Calculated properties

DFT-PBEsol run on FeCo5 (P-6m2, No. 187), (11-20) surface plane, thickness t = 4.9 Å finished: maximum local spin moment = 2.839 μB
DFT-PBEsol run on ScBi2AlO6 (R3, No. 146), substitutional Cd on the Bi site (site 1 of 2), doped with 25% cadmium finished: maximum local spin moment = 0.181 μB
DFT-PBE run on Fe3Ge (Pm-3m), (111) surface, 6.3 Å film finished: maximum local spin moment = 2.344 μB
rSCAN run on TiHf2NbO8 (Pmmm, No. 47) finished: maximum local spin moment = 0.424 μB
DFT (r2SCAN) run on GdSc2InO6 (P-3m1) finished: maximum local spin moment = 6.794 μB
DFT (LDA) run on MnIn2O4 (Fd-3m) (remark: not the ground state) finished: maximum local spin moment = 3.943 μB
DFT-PBEsol run on NiWO4 (P2/c) finished: maximum local spin moment = 1.507 μB [experiment: ordered moment 2.25 μB (for Ni, by neutron diffraction, on a single crystal)]
hybrid DFT (HSE06) run on InAlSb2 (R3m, No. 160), neutral vacant Sb site (next to 3 Al and 1 In), 28-atom supercell finished: maximum local spin moment = 0.067 μB
DFT (LDA) run on CdCl2-type NiCl2 (R-3m, No. 166), 2D slab, 2 layers thick finished: maximum local spin moment = 1.412 μB
hybrid DFT (HSE06) run on cubic perovskite SrCrO3 (Pm-3m) finished: maximum local spin moment = 1.823 μB [experiment: SrCrO3 (tetragonal perovskite, P4/mmm): ordered moment 0.8 μB (for Cr, minority tetragonal phase)]
revTPSS run on Ti5SiN8 (I-4), neutral N interstitial, 28-atom cell finished: maximum local spin moment = 0.206 μB
DFT-PBEsol run on inverse Heusler Mn2CoAl (F-43m, No. 216), (110) surface plane, thickness t = 6.0 Å (remark: doubtful) finished: maximum local spin moment = 3.162 μB
DFT (r2SCAN) run on 2H-VTe2 (P63/mmc), sheet, 4 layers finished: maximum local spin moment = 1.172 μB
DFT-PBEsol run on SmMn2Si2 (I4/mmm, No. 139), ε_biaxial = -3%, strain plane (001) in the ordered-cell basis finished: maximum local spin moment = 5.340 μB
DFT (r2SCAN) run on Zr3TiO8 (I-42m, No. 121), substitutional Nb on the Zr site (8-fold site), substitution level 1/12 (remark: doubtful: two programs disagree under PBEsol) finished: maximum local spin moment = 0.768 μB
DFT-PBEsol run on Fe4Co, thin (100)-oriented layer, parent-cubic {211} orientation, thickness of about 11 Å, with replacement of the outermost iron by ruthenium finished: maximum local spin moment = 2.554 μB